Calculated properties

When Na2MnGe2Se6 [I4/mcm] is calculated with LDA, the μ_spin(Mn) is 3.89 μ_B.
In experiments on Mn2Sb (P4/nmm), the ordered moment is 2.13 μB (Cu2Sb type, for Mn, site M(I)). When Cu2Sb-type Mn2Sb is calculated with PBE0, the μ_spin(Mn) is 4.58 μ_B.
We ran revPBE on Nowotny chimney-ladder Mn15Si26 and found that its μ_spin(Mn) is 0.15 μ_B.
In the lab, Ru2MnGe (Fm-3m) shows an ordered moment of 3.8 μB (for Mn, neutron diffraction). When Heusler Ru2MnGe is calculated with revPBE+D3, the μ_spin(Mn) is 2.97 μ_B.
In experiments on TlMnCl3 (phase not stated), the ordered moment is 4.7 μB (for Mn, 4.2 K, neutron diffraction). We ran PBE+U on cubic TlMnCl3 and found that its μ_spin(Mn) is 4.47 μ_B.
We ran SCAN on Pb2MnO4 [P-421c, No. 114] and found that its μ_spin(Mn) is 2.37 μ_B.
When MnSiO3 [P21/c] is calculated with revPBE, the μ_spin(Mn) is 3.85 μ_B.
We ran MS2 on C14 ScMn2 and found that its μ_spin(Mn) is 2.64 μ_B.
We ran BEEF-vdW on scacchite (MnCl2) and found that its μ_spin(Mn) is 4.44 μ_B.
When sursassite (Mn2Al3Si3O11(OH)3) is calculated with vdW-DF-cx, the μ_spin(Mn) is 4.15 μ_B.
When La4Cu6MnS10 [P-1, No. 2] is calculated with PBEsol, the μ_spin(Mn) is 4.07 μ_B.
As measured, Mn3Ir (Pm-3m) has an ordered moment of 2.6 μB (L12 (AuCu3 type), for Mn). When L12 Mn3Ir [Pm-3m, No. 221] is calculated with vdW-DF2, the μ_spin(Mn) is 2.81 μ_B.